First-principles data

Crystal, Symmetry, Case, experiment, Functional, Mean atomic volume [Å³ per atom]
TaGaP, P4/nmm, -, -, PET-MAD-S 1.6 (machine-learned potential), 15.9
Zr3Rh2NiGa3, P-62m, -, -, r2SCAN, 16.5
YScV2O8, I-4, -, -, OFR2, 11.0
L10 NiFe, P4/mmm, -3% uniaxial strain along [100], unstrained NiFe (P4/mmm): volume 11.49 Å³/atom (diffraction), PBEsol, 10.6
InGaS3, Cmc2_1, -, -, LDA, 21.4
TlK4CuO2S, P4/mmm, -, -, HISS+SOC, 26.7
hexagonal cadmium selenide, -, -, volume 28.05 Å³/atom (diffraction), LDA, 27.6
GaBNSb, P3m1, -, -, LDA, 14.6
YHfCu4, P4/mmm, -, -, r2SCAN, 16.1
monoclinic indium monoselenide, -, -, -, r2SCAN+rVV10, 26.7
Mg2Hf2AsP3, Pm, at 3 GPa, -, MACE-MPA-0 (machine-learned potential), 18.5
ZnCdSSe, Cm, -1% biaxial strain in the (001) plane, -, PBEsol, 23.2